DFT (PBEsol) gives the monoclinic ordered Ga₀.₅Al₀.₅(100) surface (No. 12) (4.7 Å film) (remark: doubtful) a density of states N(E) averaged over approximately E_F ± 0.2 eV of 0.492 states/eV per atom.

In experiments on ZrO2 (tetragonal, P42/nmc), the mean surface energy is 0.9 J/m² (nanostructure, surface enthalpy, nanocrystalline samples, area from XRD crystallite size, oxide melt solution calorimetry). DFT (PBEsol) gives the (100) surface of ZrO2 (P42/nmc) (9.0 Å film) a surface energy per unit area of 1.53 J m-2.

revPBE predicts that a neutral As vacancy in In2PAs (P-4m2) (32-atom cell, from the pure elements) (remark: doubtful: it includes the strain energy of another functional's geometry) has a defect formation enthalpy ΔH_f of 2.06 eV.

PET-MAD-S 1.6 (machine-learned potential) predicts that orthorhombic Al1 Mo3 (No. 71) has a bulk modulus B of 198 GPa.

SevenNet-0 (machine-learned potential) predicts that orthorhombic Pt3 Ru1 (No. 44) has a V/N of 15.3 Å3/atom.

optB88-vdW gives bismuth at the tellurium position in trigonal Mo1 Re1 S3 Te1 (No. 156) (1 in 4) a density of states N(E) averaged over approximately E_F ± 0.4 eV of 0.293 states/eV per atom.

DFT (LDA) predicts that a 2D sheet of hexagonal B1 N1 (No. 187) (2 layers) has a hole effective mass (harmonic mean over directions) of 1.272 mₑ.

PET-OMat-S (machine-learned potential) gives trigonal S1 Se1 Te1 Zn3 (No. 156) a Voigt–Reuss–Hill shear modulus of 24.56 GPa, an isotropic Young's modulus in the Voigt–Reuss–Hill (VRH) scheme of 63.81 GPa, a C11 of 90.29 GPa, a C12 of 33.93 GPa, a C13 of 32.34 GPa and a C33 of 98.56 GPa.

DFT (PBE) predicts that the orthorhombic Mo1 Nb1 Pd2 Si2(100) surface (No. 31) (5.6 Å film) has an average nearest-neighbor distance ⟨d_NN⟩ of 2.450 Å, a z_max − z_min of the slab's atomic positions of 4.054 Å and a shortest interatomic distance of 2.347 Å.

Measurements on ZnS (F-43m) find a formation enthalpy of -206.1 kJ/mol, or -1.068 eV/atom. r2SCAN+D3(BJ) predicts that cubic ZnS (remark: doubtful: it includes the strain energy of another functional's geometry) has a ΔH_f of -1.02 eV atom⁻¹.

DFT (r2SCAN) gives chromium at the vanadium position in orthorhombic B4 Nb2 Sc1 V1 (No. 38) (1 in 4) a density of states N(E) averaged over approximately E_F ± 0.4 eV of 0.422 states/eV per atom.

DFT (PBEsol) predicts that the trigonal ordered Si₀.₅Ge₀.₅(112̄0) surface (No. 156) (5.9 Å film, hydrogen-capped) has a nucleus-to-nucleus film thickness excluding hydrogen atoms of 3.982 Å and a minimum pair distance r_min (H atoms omitted) of 2.349 Å.

DFT (LDA) predicts that a (010) surface slab of ordered W₀.₅Mo₀.₅ (about 9 Å thick ({110} on the underlying cubic axes)) has a calculated energy band gap of 0.00 eV.

r2SCAN+D3(BJ)-ATM gives the (110) surface of ThSiO4 (I41/amd) (7.6 Å film) an electron affinity (EA) of 2.61 eV.

Stillinger-Weber (force field) gives the monoclinic ordered ZnS₀.₅Se₀.₅(010) surface (No. 8) (9.7 Å film) a surface energy per unit area of 1.05 J m-2.

MACE-MPA-0 (machine-learned potential) gives bromine at the selenium position in pyrite-type OsSe₂ (1 in 16) a ΔE_sub of 0.95 eV.